First-principles data

Crystal & Symmetry & Case & Method & Remark & Maximum zone-center phonon frequency (no LO-TO splitting) [cm^-1] & observed \\
\hline
rock-salt zirconium mononitride & - & - & revPBE & without LO-TO splitting & 467 & - \\
trigonal Al$_{2}$AsBi & P3m1 & - & DFT-LDA & without LO-TO splitting & 358 & - \\
orthorhombic SnZnO$_{2}$ & Imma & - & SevenNet-0+D3(BJ) (machine-learned potential) & without LO-TO splitting & 501 & - \\
Cd2AsI & P3m1 & +4.5% shear strain between [0001] and [1-100] & PET-OMAD-S+D3(BJ) (machine-learned potential) & without LO-TO splitting & 226 & - \\
rhombohedral MgPbSeTe & R3m & - & PET-MAD-S 1.6 (machine-learned potential) & without LO-TO splitting & 204 & - \\
hcp Ru & P63/mmc & +1.5% biaxial strain in the (10-10) plane & EAM (force field) & without LO-TO splitting & 344 & - \\
monoclinic ZrHfGe$_{2}$O$_{8}$ & Pm & - & MACE-MPA-0 (machine-learned potential) & without LO-TO splitting & 749 & - \\
CdPb6Se2Te5 & R3m & - & MACE-MPA-0 (machine-learned potential) & without LO-TO splitting & 135 & - \\
rhombohedral SnGeS$_{2}$ & R$\bar{3}$m & - & PET-MAD-S 1.6 (machine-learned potential) & without LO-TO splitting & 224 & - \\
trigonal ZnMgO$_{2}$ & P3m1 & (11$\bar{2}$0) in-plane biaxial strain of +2% & DFT (PBEsol) & without LO-TO splitting & 523 & - \\
trigonal Al$_{3}$CuPt & P3m1 & (0001) in-plane biaxial strain of +1% & PET-OMAD-S (machine-learned potential) & without LO-TO splitting & 362 & - \\
tetragonal sodium iron arsenide (NaFeAs) & P4/nmm & +2% [001] uniaxial strain, lateral dimensions fixed & PET-OMat-S (machine-learned potential) & without LO-TO splitting & 271 & unstrained NaFeAs (P4/nmm): highest zone-centre phonon 281 cm⁻¹ (single crystal, polarised Raman scattering) \\